Compound & Symmetry & System & Functional & Result & experiment \\
\hline
monoclinic Pt7In3 & C2/m & +0.8% uniaxial strain along [010] & r2SCAN & lattice constant a 14.52 Å; lattice constant b 4.114 Å; lattice constant c 5.709 Å; density 17.12 g/cm³; mean distance to the nearest neighbour 2.795 Å; shortest distance from In to its first shell of neighbours 2.752 Å & - \\
monoclinic Co3PtCu4 & P2/m & -0.8% biaxial strain in the (001) plane & r2SCAN & lattice constant a 5.241 Å; lattice constant b 2.600 Å; lattice constant c 7.009 Å; density 10.89 g/cm³; mean distance to the nearest neighbour 2.497 Å; shortest distance from Pt to its first shell of neighbours 2.581 Å & - \\
rhombohedral YNiCuZn & R3m & -2% uniaxial strain along [11-20] & r2SCAN & lattice constant a 4.167 Å; lattice constant c 13.60 Å; density 6.840 g/cm³; mean distance to the nearest neighbour 2.508 Å; shortest distance from Ni to its first shell of neighbours 2.408 Å; longest distance from Ni to its first shell of neighbours 3.009 Å & - \\
rhombohedral indium nitride & R3m & - & r2SCAN & lattice constant a 3.543 Å; lattice constant c 43.20 Å; density 6.833 g/cm³; mean distance to the nearest neighbour 2.166 Å; shortest distance from In to another atom 2.165 Å & InN (P63mc): density = 6.81 g/cm³ (298 K) \\
hexagonal Zr6CuBi2 & P-62m & - & r2SCAN & lattice constant a 7.821 Å; lattice constant c 3.813 Å; density 8.457 g/cm³; mean distance to the nearest neighbour 2.882 Å & - \\
monoclinic Ba2SnIn & Cm & -4.5% uniaxial strain along [100] & r2SCAN & lattice constant a 7.974 Å; lattice constant b 4.902 Å; lattice constant c 9.814 Å; density 4.569 g/cm³; mean distance to the nearest neighbour 3.146 Å; shortest distance from In to its first shell of neighbours 2.871 Å & - \\
tetragonal Ru3ZnSi2 & P4/mmm & at 6 GPa & r2SCAN & lattice constant a 2.896 Å; lattice constant c 8.894 Å; density 9.452 g/cm³; mean distance to the nearest neighbour 2.482 Å; shortest distance from Zn to its first shell of neighbours 2.620 Å; longest distance from Zn to its first shell of neighbours 2.947 Å & - \\
orthorhombic ordered InAs0.375Sb0.625 & C222 & -2.4% uniaxial strain along [100] & r2SCAN & lattice constant a 3.139 Å; lattice constant b 8.052 Å; lattice constant c 32.37 Å; density 7.112 g/cm³; mean distance to the nearest neighbour 2.937 Å; shortest distance from As to its first shell of neighbours 2.817 Å & - \\
monoclinic SnSi3C2Ge2 & Cm & - & r2SCAN & lattice constant a 11.30 Å; lattice constant b 3.173 Å; lattice constant c 7.245 Å; density 4.810 g/cm³; mean distance to the nearest neighbour 2.077 Å; β of the conventional cell 98.29 ° & - \\
rhombohedral Pb5Sn2Se2Te5 & R3m & at 1 GPa & r2SCAN & lattice constant a 4.485 Å; lattice constant c 76.89 Å; density 7.698 g/cm³; mean distance to the nearest neighbour 3.139 Å; shortest distance from Sn to its first shell of neighbours 3.046 Å; longest distance from Sn to its first shell of neighbours 3.169 Å & - \\
orthorhombic Al2B3As3Sb2 & Imm2 & +3% uniaxial strain along [010] & r2SCAN & lattice constant a 3.683 Å; lattice constant b 3.871 Å; lattice constant c 27.33 Å; density 4.727 g/cm³; mean distance to the nearest neighbour 2.253 Å; shortest distance from Al to its first shell of neighbours 2.426 Å & - \\
SrCaTi4O10 & P1 & -3% biaxial strain in the (100) plane & HSE06 & lattice constant a 5.766 Å; lattice constant b 5.538 Å; lattice constant c 7.139 Å; density 3.965 g/cm³; mean distance to the nearest neighbour 1.870 Å; shortest distance from Ti to its first shell of neighbours 1.773 Å & - \\
cubic La6C2BiSb & Fm-3m & - & r2SCAN & lattice constant a 10.41 Å; density 6.990 g/cm³; mean distance to the nearest neighbour 2.819 Å & - \\
C22H16N2 & P21/c & at 0.5 GPa & HSE06+D3 & lattice constant a 8.975 Å; lattice constant c 11.72 Å; density 1.315 g/cm³; mean distance to the nearest neighbour 1.148 Å; shortest distance from N to its first shell of neighbours 1.323 Å; longest distance from N to its first shell of neighbours 1.339 Å & C22H16N2 (P21/c): a = 9.059, b = 7.515, c = 12.102 Å (single crystal, 120 K, single-crystal X-ray diffraction, on the paper's own axes) \\
Lu2Cu2SrPbS6 & Amm2 & -0.75% uniaxial strain along [100] & HSE06 & lattice constant a 9.979 Å; lattice constant b 3.900 Å; lattice constant c 13.01 Å; density 6.323 g/cm³; mean distance to the nearest neighbour 2.502 Å; shortest distance from Sr to its first shell of neighbours 2.973 Å & - \\
NbPt & P2/m & - & r2SCAN & lattice constant a 5.005 Å; lattice constant b 2.796 Å; lattice constant c 7.098 Å; density 14.77 g/cm³; mean distance to the nearest neighbour 2.796 Å; β of the conventional cell 102.0 ° & - \\